GeO₂ in Ima2, no. 46, neutral missing oxygen atom (v_{O}) (site 2 of 3), 36-atom cell, Ge-rich growth conditions; DFT-PBEsol; formation energy E_f: 0.78 eV
(1 0 0)-oriented Cs₂N₃Br surface in P4/mbm, no. 127, 6.3 Å thick film; hybrid DFT (HSE06); electron affinity χ: 0.96 eV
PtNb₂Ta₃ in Cmmm, no. 65; DFT (r2SCAN); ρ: 14.71 g/cm3; average nearest-neighbor distance: 2.795 Å; cell length a: 4.611 Å; lattice parameter b: 13.55 Å; lattice parameter c: 3.338 Å; average distance from Nb to its 8 nearest neighbors: 2.824 Å
NbTaP₂ in C2, no. 5, neutral missing tantalum atom (v_{Ta}) (site 2 of 2), 36-atom host supercell, chemical potentials taken from the elemental phases; BLYP (remark: doubtful: it includes the strain energy of another functional's geometry); formation energy E_f: 3.23 eV
(1 1 0)-oriented CoMoTa₂ surface in P4/mmm, no. 123, 6.7 Å thick film; SG4; calculated VBM–CBM gap: 0.00 eV
(1 1 0)-oriented Mg₂CaBa₃ surface in P4/mmm, no. 123, 9.0 Å thick film; hybrid DFT (HSE06); density of states within about 0.2 eV of the Fermi energy: 1.161 states/eV per atom
(1 0 1)-oriented Ga₃Nb₅ surface in I4/mcm, no. 140, 6.8 Å thick film; BEEF-vdW; density of states within about 0.2 eV of the Fermi energy: 0.921 states/eV per atom
Sr2P2O7 in C2/m; DFT-PBEsol; E_form: -2.81 eV per atom
Sn₂Sc₃LaSr₂O₁₂ in R3, no. 146; DFT (r2SCAN); E_form: -3.15 eV per atom
BaAgF6 in R-3m, (11-20) surface, 3.8 Å film; SevenNet-0 (machine-learned potential); specific surface energy: 0.17 J m⁻²
Hg₄Cd₂S₅Te in P3, no. 143; PET-OMat-S (machine-learned potential); elastic modulus C44: 13.24 GPa; highest phonon frequency at q = 0 for the cell used in the calculation: 261.2 cm-1; isotropic Poisson ratio (VRH): 0.353; polycrystalline longitudinal elastic wave velocity v_l: 3.232 km s⁻¹; isotropic aggregate V_S: 1.540 km s⁻¹; Debye temperature from elastic constants: 169.3 K
(1 1 0)-oriented HgMnK₂Cl₆ surface in P1̄, no. 2, 7.2 Å thick film; hybrid DFT (HSE06) (remark: not the ground state); total magnetic moment per atom: 0.50 μB/atom
(1 1 0)-oriented In₂AsSb surface in Pmc2₁, no. 26, 7.7 Å thick film; hybrid DFT (HSE06); calculated E_g^dir: 1.349 eV; vs experiment: InAs0.50Sb0.50 (alloy, zinc blende, F-43m): band gap = 0.11 eV (film, 5 K, magneto-infrared transmission)
Pt₃Ru₃MoTa in P6̄m2, no. 187, iron substituting for ruthenium (Fe_{Ru}), 1 out of 9; DFT (r2SCAN); density of states within about 0.4 eV of the Fermi energy: 0.627 states/eV per atom; spin polarization P close to the Fermi level: -8.10 %; M_tot per cell: 2.174 μ_B; maximum local spin moment: 2.816 μ_B
(0 1 0)-oriented V₂NbC surface in Cmcm, no. 63, 8.8 Å thick film; DFT (r2SCAN); work function: 3.94 eV
(1 0 0)-oriented Pd₈Fe₂Cr surface in C2/m, no. 12, 13.2 Å thick film; HISS (remark: not the ground state; doubtful: the run may have ended in a false, metastable or unconverged electronic or spin state); density of states within about 0.2 eV of the Fermi energy: 0.235 states/eV per atom; spin polarization P close to the Fermi level: -23.33 %; maximum local spin moment: 3.656 μ_B
(112̄0)-oriented Ga₂NAs surface in R3m, no. 160, 3.6 Å thick film; DFT-PBEsol; specific surface energy: 0.25 J m⁻²
In3SeF7, sheet; DFT (LDA) (remark: doubtful); IP: 7.67 eV
SrBaNa₂B₂O₆ in Cm, no. 8; DFT (r2SCAN) (remark: doubtful: it includes the strain energy of another functional's geometry); NaBaBO₃–NaSrBO₃ mixing energy (C2/m endmembers as reference): 5.249 meV atom⁻¹
(0 0 1)-oriented Pt₄Rh₅ surface in I4/mmm, no. 139, 7.7 Å thick film; DFT (r2SCAN); specific surface energy: 2.37 J m⁻²
Al₂InNP₂ in Imm2, no. 44, tin substituting for indium (Sn_{In}), 1 out of 5; r2SCAN+rVV10 (remark: doubtful: the moment doesn't fit the electron count, so bands are partly filled on this k-mesh); M_tot per cell: 0.778 μ_B; maximum local spin moment: 0.108 μ_B
CsCOF₃ in P2₁/c, no. 14; DFT (LDA); calculated largest energy gap near the Fermi level: 5.723 eV; calculated energy gap between occupied and unoccupied states: 5.723 eV
(0 1 0)-oriented MoSi₃C₄ surface in Cm, no. 8, 6.1 Å thick film; DFT (r2SCAN); average nearest-neighbor distance: 1.841 Å; vertical distance between the film's topmost and bottommost nuclei: 4.619 Å; min. internuclear distance: 1.785 Å
VHf2TaC4 in R-3m, (11-20) surface, 4.7 Å film; DFT (r2SCAN); density of states within about 0.2 eV of the Fermi energy: 0.453 states/eV per atom
LaPtAs in P-6m2, Hf substituting for La, 1 in 12; MS-PBEl (remark: doubtful: it includes the strain energy of another functional's geometry); substitutional energy: 1.83 eV
AlAuLu in P31m, no. 157, neutral interstitial aluminum (Alᵢ), 27-atom supercell; vdW-DF; density of states within about 0.4 eV of the Fermi energy: 0.358 states/eV per atom
Ta₂HfSi₂ in P4/mbm, no. 127, neutral missing tantalum atom (v_{Ta}), 30-atom supercell; DFT (r2SCAN); average outward displacement of the defect's nearest neighbors: -0.091 Å; maximum change in position of a host atom: 0.130 Å
Sn₃Ge₈Si in Pmm2, no. 25, indium substituting for tin (In_{Sn}) (next to 2 Si and 2 Sn), 1 out of 12; PET-OMAD-S (machine-learned potential); substitutional energy: 0.17 eV
rock-salt CrN in Fm3̄m, no. 225; DFT-PBEsol (remark: not the ground state); cell length a: 4.052 Å; vs experiment: a = 4.15 Å (fcc)
Sb₂S₃ in P2₁/c, no. 14, 2D sheet, 4 monolayers; r2SCAN+D3(BJ); cleavage energy E_cl: 0.40 J m⁻²
SnCdCu₂Se₂Te₂ in Fmm2, no. 42, silver substituting for copper (Ag_{Cu}), 1 out of 8; DFT (r2SCAN); density of states within about 0.4 eV of the Fermi energy: 0.123 states/eV per atom
(0 1 0)-oriented GaInB₂As₄ surface in P1, no. 1, 3.7 Å thick film; DFT (LDA); calculated VBM–CBM gap: 1.25 eV